First-principles data

tetragonal NaTbO2 [I4_1/amd, tetragonal], +0.5% biaxial strain in the (001) plane | PBEsol+U | magnetic moment: 1.50 μB/atom
trigonal Ta2Mo4C3N3 [P3m1, trigonal] | vdW-DF-cx | electronic density of states near the Fermi level (within about 0.4 eV): 0.384 states/eV per atom
tetragonal W2TaB2 [P4/mbm, tetragonal] | r2SCAN | theoretical band gap: 0.00 eV
tetragonal Cu2VS4 [P-42m, tetragonal] | rVV10 (remark: without LO-TO splitting) | ω_max(Γ): 446 cm^-1
tetragonal Rh3CuAl4 [P4/mmm, tetragonal] | LAK | formation energy from the elements: -0.90 eV/atom
orthorhombic Al3P2As [Imm2, orthorhombic] | GFN1-xTB (tight binding) | θD from elastic constants: 423.8 K
tetragonal MgHgSn2As4 [I-4, tetragonal] | r2SCAN | a: 6.120 angstrom | cell length c: 11.98 angstrom | mass per unit volume: 5.639 g/cm3 | mean nearest-neighbour distance: 2.624 angstrom | mean nearest-neighbour (NN) distance of arsenic for a coordination number of 4: 2.632 angstrom
rhombohedral Ba3Mg3SbAs2H3 [R3, rhombohedral] | r2SCAN | average volume per atom: 23.7 Å3/atom
orthorhombic SiGe [Imm2, orthorhombic], -2.4% biaxial strain in the (001) plane, other dimensions held | r2SCAN | E_strain: 16.93 meV per atom | mean in-plane stress σ∥ (positive = tensile): -5.125 GPa
trigonal HfZr4Se10 [P-3m1, trigonal], +1% uniaxial strain along [11-20] | r²SCAN+rVV10 | avg. transverse strain εT: -0.199 %
cubic FrCsTiCl6 [F-43m, cubic] | r2SCAN (remark: doubtful) | harmonic mean of the directional hole effective masses: 2.441 m_e
monoclinic KLiTl2O2 [Cm, monoclinic] | PBEsol | K0: 22 GPa
orthorhombic Mg2AuGa3 [Pmm2, orthorhombic] | r2SCAN | formation energy from the elements: -0.25 eV/atom
orthorhombic GeSi5C2 [Pmm2, orthorhombic] | HSE06 | wavenumber of the lowest-lying optical phonon at the Brillouin zone centre (negative if imaginary): 103.2 cm^-1
orthorhombic MnFePt [Imm2, orthorhombic], on the lattice of MnFeNi | SevenNet-0 (machine-learned potential) | wavenumber of the lowest-lying optical phonon at the Brillouin zone centre (negative if imaginary): 134.0 cm^-1
monoclinic CdMg3ZnS2Te3 [Cm, monoclinic], -2.4% biaxial strain in the (001) plane | r2SCAN | a: 14.03 angstrom | b lattice parameter: 4.210 angstrom | cell length c: 10.64 angstrom | mass per unit volume: 4.173 g/cm3 | mean nearest-neighbour distance: 2.515 angstrom | distance from tellurium to the closest atom in its first coordination shell: 2.630 angstrom
trigonal MgCd3Hg2Te6 [P3m1, trigonal], +1.2% uniaxial strain along [1-100] | PBEsol | E_strain: 0.583 meV per atom | σ_uniaxial (tensile > 0): 0.460 GPa
Bi3Sb2S [P-3m1] | LDA | electronic density of states near the Fermi level (within about 0.2 eV): 0.538 states/eV per atom | G_Hill: 20.59 GPa | Hill Young's modulus EH: 56.01 GPa | elastic stiffness coefficient c11: 101.9 GPa | elastic stiffness coefficient c12: 55.01 GPa | elastic stiffness coefficient c13: 55.49 GPa
cubic VZn3 [Pm-3m, cubic] | PBEsol | average volume per atom: 13.2 Å3/atom; vs experiment: volume = 14.24 Å³/atom (diffraction)
orthorhombic La2AlSi [Amm2, orthorhombic] | PET-OMAD-S (machine-learned potential) | average volume per atom: 26.5 Å3/atom
PbZn3S4 [P-43m] | PBEsol (remark: without LO-TO splitting) | ω_max(Γ): 298 cm^-1
monoclinic LaBiO4 [C2/c, monoclinic] | PBEsol (remark: doubtful) | harmonic mean of the directional hole effective masses: 2.220 m_e
antiperovskite Mn3SnN | HSE06 | theoretical band gap: 0.00 eV
hexagonal WMo3Se8 [P-6m2, hexagonal], -0.75% uniaxial strain along [11-20] | GFN1-xTB (tight binding) (remark: doubtful: it relaxed to a cell whose proportions differ from the given one's by over 8%) | wavenumber of the lowest-lying optical phonon at the Brillouin zone centre (negative if imaginary): 12.14 cm^-1
La2BiO3 [C2/m] | MACE-MPA-0 (machine-learned potential) (remark: doubtful) | average volume per atom: 24.6 Å3/atom
orthorhombic ZnSiN2 [Pna21], -1% biaxial strain in the (001) plane | r²SCAN+D3(BJ) | E_strain: 3.170 meV per atom | mean in-plane stress σ∥ (positive = tensile): -5.071 GPa
Cd4Be2STe5 [P3m1] | r2SCAN | average volume per atom: 29.5 Å3/atom
tetragonal Cd3Au2Zn [P4/mmm, tetragonal] | BLYP (remark: doubtful: it relaxed to a cell whose proportions differ from the given one's by over 8%) | electronic density of states near the Fermi level (within about 0.2 eV): 0.378 states/eV per atom
SnGe7C4 [P3m1] | PET-MAD-S 1.6 (machine-learned potential) (remark: without LO-TO splitting) | ω_max(Γ): 706 cm^-1
monoclinic AgBS2 [C2/c, monoclinic], -3% biaxial strain in the (001) plane, other dimensions held | rVV10 | wavenumber of the lowest-lying optical phonon at the Brillouin zone centre (negative if imaginary): 33.81 cm^-1
orthorhombic InGa2BP3Sb [Amm2, orthorhombic] | HSE06 | theoretical band gap: 1.30 eV
tetragonal Ti3MoSi2 [P4/mmm, tetragonal] | mBEEF | formation energy from the elements: -0.40 eV/atom